DFT results

rock-salt MgS (Fm-3m); r2SCAN0; computed band gap 5.0 eV
PbCl2-type SnCl<sub>2</sub>; MS2; computed band gap 3.4 eV; vs lab value: band gap 3.9 eV (300 K, diffuse reflectance)
stannite-type Cu<sub>2</sub>ZnSnSe<sub>4</sub>, using the r²SCAN-relaxed structure; HSE06 with spin-orbit coupling; computed band gap 0.5 eV; vs lab value: Cu2ZnSnSe4 (I-4): band gap 1.0 eV (direct)
orthorhombic Ag<sub>2</sub>GeS<sub>3</sub> (Cmc2<sub>1</sub>), using the r²SCAN-relaxed structure; B3LYP; computed band gap 1.9 eV; vs lab value: band gap 1.98 eV (optical absorption edge)
CaTaO2N (Pmc21), on the r2SCAN structure; r2SCANh; computed band gap 2.6 eV; vs lab value: CaTaO2N (Pnma): optical gap 2.4 eV (powder, diffuse reflectance onset)
tetragonal AgAlTe<sub>2</sub> (I-42d), based on the r²SCAN-rVV10 crystal structure; DD-RSH-CAM with spin-orbit coupling; computed band gap 2.3 eV; vs lab value: band gap 2.27 eV
β-GeS<sub>2</sub>, based on the r²SCAN-rVV10 crystal structure; GLLB-SC; computed band gap 4.0 eV; vs lab value: GeS2 (amorphous): optical gap 3.2 eV (298 K, approximate)
monoclinic CsBi<sub>4</sub>Te<sub>6</sub> (C2/m); LAK; computed band gap 0.5 eV; vs lab value: band gap 0.1 eV (approximate value)
trigonal Cs<sub>3</sub>Bi<sub>2</sub>I<sub>6</sub>Cl<sub>3</sub> (P-3m1), based on the r²SCAN-rVV10 crystal structure; DD-r2SCANH with spin-orbit coupling; computed band gap 2.6 eV; vs lab value: band gap 2.07 eV
monoclinic NbS<sub>2</sub>Cl<sub>2</sub> (C2/m), based on the r²SCAN-rVV10 crystal structure; an optimally tuned hybrid with spin-orbit coupling; computed band gap 2.6 eV; vs lab value: band gap 1.89 eV (single crystal, 298 K, indirect, optical absorption)
tetragonal LiBa<sub>4</sub>Ga<sub>5</sub>Se<sub>12</sub> (P-42<sub>1</sub>c), based on the r²SCAN-rVV10 crystal structure; HSE06; computed band gap 2.9 eV
C-type Sc<sub>2</sub>O<sub>3</sub>, using the r²SCAN-relaxed structure; G0W0 from r2SCAN; computed band gap 6.5 eV; vs lab value: band gap 6.3 eV (bixbyite)
cubic KTaO<sub>3</sub> (Pm-3m), using the r²SCAN-relaxed structure; GLLB-SC; computed band gap 4.4 eV; vs lab value: band gap 3.4 eV
marcasite-type RuSb<sub>2</sub> (Pnnm), using the r²SCAN-relaxed structure; r2SCANh; computed band gap 0.6 eV; vs lab value: band gap 0.29 eV (orthorhombic marcasite-type, single crystal, electrical resistivity)
GdVO4 (I41/amd); r2SCAN0; computed band gap 5.7 eV
α-Zn<sub>3</sub>P<sub>2</sub> (P4<sub>2</sub>/nmc), using the r²SCAN-relaxed structure; DD-RSH-CAM with spin-orbit coupling; computed band gap 1.4 eV; vs lab value: band gap 1.5 eV
rhombohedral TlBiS<sub>2</sub> (R-3m), based on the r²SCAN-rVV10 crystal structure; G0W0 from r2SCAN; computed band gap 0.9 eV; vs lab value: band gap 0.4 eV
K2Hg(CN)4 (Fd-3m); r2SCAN+rVV10; computed band gap 6.3 eV
rhombohedral B4C (R-3m), on the r2SCAN structure; evGW0; computed band gap 2.8 eV; vs lab value: band gap 2.09 eV (boron carbide, exact stoichiometry not stated; later revised value)
hexagonal Nd<sub>3</sub>Ga<sub>3</sub>Ge<sub>2</sub>O<sub>10</sub>S<sub>3</sub> (P-62c); r2SCANh (remark: 4f levels left out); computed band gap 4.6 eV
CuSCN (Pbca), on the r2SCAN structure; B3LYP; computed band gap 4.0 eV; vs lab value: CuSCN (phase not stated): band gap 3.4 eV (p-type)
monoclinic SrAl<sub>2</sub>O<sub>4</sub> (P2<sub>1</sub>); HSE06; computed band gap 5.9 eV; vs lab value: band gap 6.5 eV
zinc-blende InSb (F-43m), on the r2SCAN+rVV10 structure; HSE06 with spin-orbit coupling; computed band gap 0.1 eV; vs lab value: band gap 0.18 eV (zincblende, 298 K)
monoclinic La<sub>2</sub>O<sub>2</sub>(SO<sub>4</sub>) (C2/c); r2SCAN; computed band gap 5.3 eV; vs lab value: band gap 5.3 eV (monoclinic)
rhombohedral In(OH)<sub>3</sub> (R-3), using the r²SCAN-relaxed structure; r2SCANh; computed band gap 4.4 eV; vs lab value: In(OH)3 (Im-3): band gap 5.17 eV
ZnBi2B2O7 (#32); r2SCANh; computed band gap 3.7 eV; vs lab value: ZnBi2B2O7 (phase not stated): band gap 3.03 eV
kamiokite (Fe<sub>2</sub>Mo<sub>3</sub>O<sub>8</sub>), cell and ions relaxed in r2SCAN+U; LAK; computed band gap 0.3 eV; vs lab value: band gap 1.0 eV (polar hexagonal A2Mo3O8 (kamiokite type), single crystal, optical transmittance)
Ruddlesden–Popper Sr3Ti2O7 (I4/mmm); MS2; computed band gap 2.3 eV; vs lab value: band gap 3.44 eV (powder, 295 K, diffuse reflectance)
orthorhombic FeOCl (Pmmn); r2SCANh; computed band gap 2.7 eV; vs lab value: band gap 1.9 eV
cristobalite-type BPO<sub>4</sub> (I-4); RPBE; computed band gap 7.3 eV
rock-salt RbI (Fm-3m); r2SCAN, corrected for spin-orbit coupling; computed band gap 4.1 eV; vs lab value: optical gap 5.7 eV (lowest absorption peak)
hexagonal BaTiSi<sub>3</sub>O<sub>9</sub> (P-6c2); RPBE; computed band gap 3.0 eV